cubic BZO (Pm-3m) / rigid-ion Morse (force field) / mean atomic volume 14.8 Å³ per atom; vs measured: volume 14.73 Å³/atom (diffraction)
ordered Cd0.25Mg0.75Te (Cm) / PET-OMat-S (machine-learned potential) / mean atomic volume 35.0 Å³ per atom
CsSnI2Br (Imma), C2/m order / SevenNet-0+D3(BJ) (machine-learned potential) / formation energy -1.32 eV/atom
InB2As3 (P3m1) / r2SCAN / density 5.399 g/cc / mean nearest-neighbor separation 2.160 Å / unit cell dimension a 3.289 Å / unit cell dimension c 11.86 Å / In-site bond length averaged over the 4 nearest neighbours 3.165 Å
Ge2Sc2Te5 (P-3m1) / PET-OMat-S (machine-learned potential) / formation energy -0.67 eV/atom
KH2PO3Te (Cm), +2.4% uniaxial strain along [010] / r2SCAN / largest H–ligand distance in the first coordination shell 1.015 Å / average transverse strain -0.728 %
tellurium dibromide (P4_2/mnm), at 2 GPa / PBEsol+D3(BJ) / CBM effective mass 0.32 m_0
Ca3SbPO8 (R3m) / PBE / calculated band gap 3.16 eV